Calculated properties

PBE+D3(BJ)-ATM gives Hf2SrBaO6 (P4/mmm, No. 123) (-1% strain applied along the [010] axis) an electron band mass of 0.48 mₑ.
GGA-PBE gives Ni2CoSi6 (I4/mmm, No. 139) (+2% strain along the [100] axis, no transverse cell relaxation) an average distance from each atom to its closest neighbor of 2.337 Å, a min. Si–1NN distance of 2.327 Å and a d_max from Si to its first coordination shell of 2.756 Å.
DFT-LDA predicts that β-copper monochloride has a hole effective mass (harmonic mean over directions) of 0.685 mₑ. Experiment gives CuCl (F-43m) a hole mass of 2.01 m_e (from emission band temperature shift, exciton-electron collision emission).
GGA-PBE gives Zr2CN (P4/mmm, No. 123) (ordered, space group P4/mmm, 22% unlike pairs) a volume of 12.6 A^3/atom.
DFT-LDA predicts that Mo3WS8 (Pmm2, No. 25) has a hole effective mass (harmonic mean over directions) of 0.670 mₑ.
PET-MAD-S 1.6 (machine-learned potential) predicts that molybdenum monophosphide (P-6m2, No. 187) (under biaxial strain of -0.8% in the (0001) plane) has an E(ε) − E(0) of 2.087 meV/atom and a mean in-plane stress (negative in compression) of -2.818 GPa.
r²SCAN gives YSc4InN6 (C2/m) (+2.4% biaxial strain in the (001) plane, other dimensions held) a hole effective mass (harmonic mean over directions) of 0.490 mₑ, an E(ε) − E(0) of 19.93 meV/atom and a mean in-plane stress (negative in compression) of 10.71 GPa.
GGA-PBEsol predicts that Bi2Pd2ZrSr (R3m, No. 160) (+0.5% strain applied along the [1-100] axis) has a c-axis length of 23.87 Å, a mass per unit volume of 9.014 g/cm³, an average distance from each atom to its closest neighbor of 2.758 Å, a min. Pd–1NN distance of 2.602 Å, a d_max from Pd to its first coordination shell of 3.126 Å and a ⟨ε⊥⟩ of -0.167 %.
rSCAN gives Ta6CN2 (P-31c, No. 163) a mean density of states in a window of roughly ±0.4 eV centred on EF of 0.289 states/eV per atom.
r²SCAN gives GaAlY4N6 (Cm, No. 8) a formation energy of -1.46 eV/atom.
GGA-PBEsol predicts that SnNiCo2 (Fm-3m, No. 225) has a mean density of states in a window of roughly ±0.2 eV centred on EF of 1.396 states/eV per atom, a mean Fermi speed of 2.201 10⁵ m/s, a spin polarization near EF of -64.11 % and a maximum site-projected spin moment of 1.061 μB.
DFT-LDA predicts that niobia (Pmmn, No. 59) has a formation energy of -3.03 eV/atom. When Nb2O5 (phase not stated) is measured, the formation enthalpy is -463.2 kcal/mol (298 K).
GGA-PBEsol gives rock-salt lanthanum mononitride (-1.2% strain applied along the [001] axis) an E(ε) − E(0) of 1.325 meV/atom and a stress along the uniaxial loading direction (positive for tension) of -2.211 GPa.
r²SCAN predicts that BiNa2SbO6 (R3, No. 146) (under biaxial strain of -1% in the (0001) plane) has an a-axis length of 5.403 Å, a c-axis length of 15.92 Å, a mass per unit volume of 5.851 g/cm³, an average distance from each atom to its closest neighbor of 2.070 Å, a min. Bi–1NN distance of 2.090 Å and a d_max from Bi to its first coordination shell of 2.135 Å.
HSE06@PBE predicts that MgGe2O3 (P4mm, No. 99) has a theoretical band gap of 1.83 eV.
HSE gives ScGe2SbTe5 (P3m1, No. 156) a theoretical band gap of 0.64 eV.
GGA-PBEsol gives Zn2BeMgS4 (R3m, No. 160) (+1.2% strain applied along the [1-100] axis) an a-axis length of 3.774 Å, a c-axis length of 36.96 Å, a mass per unit volume of 3.223 g/cm³, an average distance from each atom to its closest neighbor of 2.250 Å, a min. Be–1NN distance of 2.077 Å and a d_max from Be to its first coordination shell of 2.273 Å.
MACE-MPA-0 (machine-learned potential) gives titanium(III) nitride (P63/mmc, No. 194) a volume of 9.4 A^3/atom. Experimentally, TiN (Fm-3m) has a volume of 9.49 Å³/atom (diffraction).
GGA-PBEsol gives Al2In2PSb3 (Pmm2, No. 25) a formation energy of -0.13 eV/atom.
GGA-PBE predicts that BaSrTi2O6 (Fm-3m) has a volume of 12.7 A^3/atom.
PET-OMat-S+D3(BJ) (machine-learned potential) predicts that GaScY6N8 (C2/m, No. 12) (remark: without LO-TO splitting) has a highest-frequency Γ mode without LO–TO splitting of 588 cm^-1.
SevenNet-l3i5+D3(BJ) (machine-learned potential) predicts that BiSb3S6 (R3m, No. 160) has a minimum optical phonon frequency ω_min at the Γ point (imaginary modes negative) of 28.23 cm^-1.
GGA-PBE predicts that NiWTi2Si4 (Pm, No. 6) (remark: doubtful: it includes the strain energy of another functional's geometry) has a formation energy of -0.38 eV/atom.
r²SCAN gives potassium tetrachloridoferrate(III) (P21/c, No. 14) (magnetic moments reversed on every other (010) plane) a maximum site-projected spin moment of 3.903 μB and a total energy with respect to the ferromagnetically initialised solution of -2.58 meV per Fe atom.